Calculated properties

Within GGA-PBEsol, the Sc-Co compound Sc2Co (I4/mcm) is found to have an E_f of -0.26 eV/atom. When it is measured, the formation enthalpy is -80.2 kJ/mol (give or take 0.02, by direct synthesis calorimetry).

Zn2PN3 (Cmc21) was studied in B3LYP, where its E_f equals -0.39 eV/atom.

Within revPBE+D3, K3Ta2AsSe11 (Cc) is found to have an E_f of -0.70 eV/atom.

the mercury fluoride HgF2 (Fm-3m) was studied in optB88-vdW, where its E_f equals -1.51 eV/atom. Experiment gives it a formation enthalpy of -422.6 kJ/mol (fluorite (C1), 298.15 K).

the osmium oxide OsO4 (C2/c) was studied in vdW-DF-cx, where its E_f equals -1.00 eV/atom. In experiments on it, the formation enthalpy is -94.2 kcal/mol, or -0.817 eV/atom (yellow, 298 K).

MgCu2-type YFe2 was studied in HSE, where its E_f equals 0.11 eV/atom.

natrotantite (Na2Ta4O11) was studied in RPBE, where its E_f equals -2.58 eV/atom.

Within r²SCAN+rVV10, Ca3Fe2Si3O12 (Ia-3d) is found to have an E_f of -2.94 eV/atom. In experiments on it, the formation enthalpy is -5763.3 kJ/mol, or -2.9866 eV/atom (andradite, 298 K, calorimetry and phase equilibria).